First-principles data

With revPBE, we obtain for a neutral As vacancy (site 1 of 5) in In2Al3As5 in Cm (30-atom cell) (remark: doubtful) a total magnetic moment per cell of 0.333 μ_B and a largest atomic spin magnetic moment of 0.029 μ_B.
With PBE, we obtain for neutral Cr on the Li site (Cr_Li) in CrLiO₂ in C2/m (32-atom supercell) (remark: doubtful: the moment doesn't fit the electron count, so bands are partly filled on this k-mesh) a theoretical largest gap near EF of 1.056 eV and a theoretical gap between the highest occupied and lowest unoccupied levels of 0.000 eV.
With PBE, we obtain for a sheet of CdMnBr2Cl2 a total magnetic moment per atom of 0.83 μB per atom.
Calculations on MgZn4CdO6 in C2 with SevenNet-0+D3(BJ) (machine-learned potential) yield a bulk modulus B0 of 126 GPa.
With PBEsol, we obtain for the (100) Al₂Ga₃AsSb₄ surface in Imm2 (slab thickness = 8.6 Å) a mean NN distance of 2.589 angstrom, a vertical distance between the film's topmost and bottommost nuclei of 7.457 angstrom and a shortest interatomic distance of 2.435 angstrom.
When Co (hcp, P63/mmc) is measured, the work function is 5.1 eV ((0001) face, 300 K, photoemission). Calculations on the (0001) dhcp Co surface in P6₃/mmc (slab thickness = 4.0 Å) with PBE yield an E_vac − EF of 5.03 eV.
Calculations on a substitutional Sn impurity at the As site (Sn_As) in ordered In₀.₅Al₀.₅As in P-3m1 (5.56% Sn-doped) with r²SCAN yield a mean density of states in a window of roughly ±0.4 eV centred on EF of 0.316 states/eV per atom.
With PBEsol, we obtain for neutral Mg on the S site (Mg_S) in α-MgSO₄ (36 atoms per supercell, pure elements as reference) (remark: doubtful: the run may have ended in a false, metastable or unconverged electronic or spin state) a formation energy E_f of 8.28 eV.
With PBEsol, we obtain for CuSr₂O₃ in Immm a mean density of states in a window of roughly ±0.2 eV centred on EF of 0.117 states/eV per atom.
Calculations on a substitutional Br impurity at the S site (Br_S) (site 1 of 3) in SnPb₄S₅ in R-3m (6.67% Br-doped) with PBE yield a lattice constant a of 4.241 angstrom, a cell length c of 52.78 angstrom, an average bond length at the dopant site (6 nearest neighbors) of 3.210 angstrom and a relative change in mean atomic volume of 2.111 %.
Calculations on a neutral Hf-site vacancy (V_Hf) (next to 6 Se) in HfSeTe in P3m1 (36 atoms per supercell, pure elements as reference) with PBE+D3(BJ) yield a formation energy E_f of 6.56 eV.
Calculations on AlKTe₂ in I4/mcm with PBE+D3(BJ) yield an average volume per atom of 31.1 Å³/atom.
As measured, undoped La2O3 (P-3m1) has a band gap of 6.0 eV (indirect, approximate). Calculations on a neutral Cu interstitial in hexagonal La2O3 in P-3m1 (30-atom cell) with r2SCAN0 yield a theoretical largest gap near EF of 2.806 eV, a theoretical gap between the highest occupied and lowest unoccupied levels of 1.791 eV and a largest atomic spin magnetic moment of 0.236 μ_B.
With r²SCAN, we obtain for In₃P₂As in P3m1 (remark: doubtful: it includes the strain energy of another functional's geometry) a formation energy from the elements of -0.36 eV atom⁻¹.
Calculations on Cd substituting for Al (site 1 of 6) in Ta2NbWAl12 in Pmmm (1 in 24) with LDA yield a mean density of states in a window of roughly ±0.4 eV centred on EF of 0.200 states/eV per atom.
Calculations on CrKSbAsS₇ in P1 with r²SCAN (remark: doubtful: it includes the strain energy of another functional's geometry) yield an excess enthalpy over a mechanical mixture of C2 KCrAs₂S₇ and C2 KCrSb₂S₇ of 7.120 meV per atom.
With PBE+D3(BJ), we obtain for a sheet of 1T-VTe2 in P-3m1 (1 layer) a formation energy from the elements of -0.16 eV atom⁻¹.
With HSE06, we obtain for a neutral Zr vacancy in HfZrO4 in C2/m (36-atom cell) a theoretical largest gap near EF of 3.289 eV, a theoretical gap between the highest occupied and lowest unoccupied levels of 0.918 eV, a total magnetic moment per cell of 4 μ_B and a largest atomic spin magnetic moment of 0.648 μ_B.
With r²SCAN, we obtain for the (010) Al₂GeSiO₇ surface in Cm (slab thickness = 3.9 Å) a mean NN distance of 1.745 angstrom, a vertical distance between the film's topmost and bottommost nuclei of 2.883 angstrom and a shortest interatomic distance of 1.675 angstrom.
In the lab, InCuSe2 (I-42d) shows an ionisation energy of 5.65 eV (single crystal, (011) face, photoelectron spectroscopy). Calculations on the (110) α-InCuSe₂ surface (slab thickness = 4.1 Å) with PBEsol yield an ionisation energy of 5.32 eV.
Calculations on neutral Gd on the In site (Gd_In) in InGdN₂ in R-3m (28-atom supercell) with PBE yield a theoretical largest gap near EF of 0.924 eV and a theoretical gap between the highest occupied and lowest unoccupied levels of 0.924 eV.
Calculations on the (010) Si₂GeN₄ surface in P2₁/m (slab thickness = 7.4 Å) with PBEsol yield an ionisation energy of 5.87 eV.
Calculations on the (110) surface of Al in Fm-3m (7.1 Å film) with LDA yield a mean density of states in a window of roughly ±0.2 eV centred on EF of 0.395 states/eV per atom.
In experiments on SnO2 (P42/mnm), the volume is 11.92 Å³/atom (diffraction). Calculations on alpha-PbO2-type SnO₂ in Pbcn with MACE-MPA-0+D3(BJ) (machine-learned potential) yield an average volume per atom of 12.1 Å³/atom.